Within r2SCAN meta-GGA, ZrRu2B2 in Fddd, orthorhombic is found to have a total magnetic moment per atom of 0.00 μB/atom. Within r2SCAN meta-GGA, VCoGe in F-43m, cubic is found to have a total magnetic moment per atom of 0.00 μB/atom. rutile SnO2 in P42/mnm was studied in r2SCAN meta-GGA, where its V/N equals 12.1 Å^3/atom. As measured, SnO2 (P42/mnm) has a volume of 11.91 Å³/atom (diffraction). TiVB2C in R-3m was studied in r2SCAN meta-GGA, where its bulk modulus K equals 274 GPa. Within r2SCAN meta-GGA, Li2Au in Fm-3m, cubic is found to have a V/N of 19.0 Å^3/atom. Within r2SCAN meta-GGA, Sc18Zr6TaAl15C32 in Cm, monoclinic is found to have a density of 4.32 g/cc, a cohesive energy of 6.37 eV atom⁻¹ and a DOS at E_F of 0.091 per eV per atom. Ba3LaBC25F5 in R3, rhombohedral was studied in r2SCAN meta-GGA, where its density equals 3.87 g/cc, its energy relative to competing phases equals 38 meV atom⁻¹, its cohesive energy equals 6.96 eV atom⁻¹ and its DOS at E_F equals 0.21 per eV per atom. The (0 1 0) face of CsTbBr4 in P-1, triclinic (against: Si) was studied in r²SCAN+rVV10 (remark: about 0.7 eV more on a face of like energy; 4f levels left out), where its semilocal ionization energy equals 6.85 eV and its χ (semilocal DFT) equals 2.65 eV. Within PBE0, Ca16HfSi7O32 in Pm, monoclinic is found to have a density of 3.23 g/cc and an energy relative to competing phases of 24 meV atom⁻¹. Within r²SCAN+rVV10, CsRbNi9In11 in R3m is found to have an average surface energy of the equilibrium crystal shape of 0.30 J/m^2, a Wulff area ratio A_{hkl}/A_total for the dominant form of 82 %, a flatness of the Wulff polyhedron of 8.41, a crystal elongation from the Wulff construction of 1 and a sphericity of the equilibrium crystal shape of 0.48. Mg2AlGe2P5 in C222_1, orthorhombic was studied in r2SCAN meta-GGA, where its bulk modulus K equals 75 GPa. Within r2SCAN meta-GGA, Nd2MgHfO6 in P2_1/c, monoclinic is found to have an enthalpy of formation of -3.59 eV atom⁻¹. ScHf2N in R-3m, rhombohedral was studied in r2SCAN meta-GGA, where its bulk modulus K equals 136 GPa. PbTi3O7 in P2_1/m, monoclinic was studied in r2SCAN meta-GGA, where its bulk modulus K equals 151 GPa. ZnBeI4 in Pnma was studied in HSE06 hybrid DFT, where its calculated band gap equals 3.56 eV. Ca7Bi2SiO6 in Cmcm was studied in r2SCAN meta-GGA, where its density equals 4.33 g/cc, its energy relative to competing phases equals 32 meV atom⁻¹ and its cohesive energy equals 5.14 eV atom⁻¹. Within DFT (PBEsol), TiNbPt3 in I4mm, tetragonal is found to have a bulk modulus K of 243 GPa. Within HSE06 hybrid DFT, Ba5MgSc2Mo2O15 in P63/mmc is found to have an enthalpy of formation of -2.85 eV atom⁻¹. Tl4Sr8PdUNb10O40 in P4/m, tetragonal was studied in r²SCANh, where its V/N equals 14.6 Å^3/atom. CsNiO2F in Cmcm was studied in r²SCAN+U, where its V/N equals 17.2 Å^3/atom. Mg2HfTi2CN4 in R-3m, rhombohedral was studied in r2SCAN meta-GGA, where its enthalpy of formation equals -1.45 eV atom⁻¹. Within HSE06 hybrid DFT, Ag3TaS4 in P-43m, cubic is found to have a calculated band gap of 1.69 eV. The (1 0 0) face of Li4Zn3S5 in P-4m2, tetragonal was studied in r2SCAN meta-GGA, where its surface energy σ equals 0.56 J/m^2. Within r2SCAN meta-GGA, Ba7Sr6Hg(O2)14 in P-1, triclinic is found to have a density of 5.33 g/cc, an energy relative to competing phases of 50 meV atom⁻¹ and a cohesive energy of 4.42 eV atom⁻¹. H_i in strontium zirconium trioxide in Pnma, orthorhombic was studied in r2SCAN meta-GGA (remark: may include the filling of a band), where its binding energy of a single interstitial H atom equals -2.65 eV. ScGaO3 in C2/m was studied in HSE06 hybrid DFT, where its total magnetic moment per atom equals 0.00 μB/atom. Within HSE06 hybrid DFT, alpha-trigermanium tetranitride is found to have a total magnetic moment per atom of 0.00 μB/atom. Within r2SCAN meta-GGA, the (0 0 1) face of Sc15Zr21B4C36 in P4mm, tetragonal is found to have a surface energy σ of 1.45 J/m^2. 3R-molybdenum(IV) selenide was studied in r²SCAN+rVV10, where its density equals 6.81 g/cc, its energy relative to competing phases equals -235 meV atom⁻¹ and its cohesive energy equals 4.56 eV atom⁻¹. Experimentally, MoSe2 (P63/mmc) has a cohesive energy of 4.55 eV per atom (heats of formation). Experimentally, MoSe2 (hexagonal, P63/mmc) has a density of 6.9 g/cm³ (298 K). The (11-22) surface of GaSeBr in P3m1 was studied in r²SCAN+D4, where its surface energy σ equals 0.36 J/m^2. The (21-30) face of La3WO6Cl3 in P6_3/m, hexagonal was studied in r2SCAN meta-GGA, where its surface energy σ equals 0.60 J/m^2. SrZrTiO5 in C2/c was studied in r2SCAN meta-GGA, where its density equals 4.35 g/cc, its energy relative to competing phases equals 59 meV atom⁻¹ and its cohesive energy equals 6.80 eV atom⁻¹.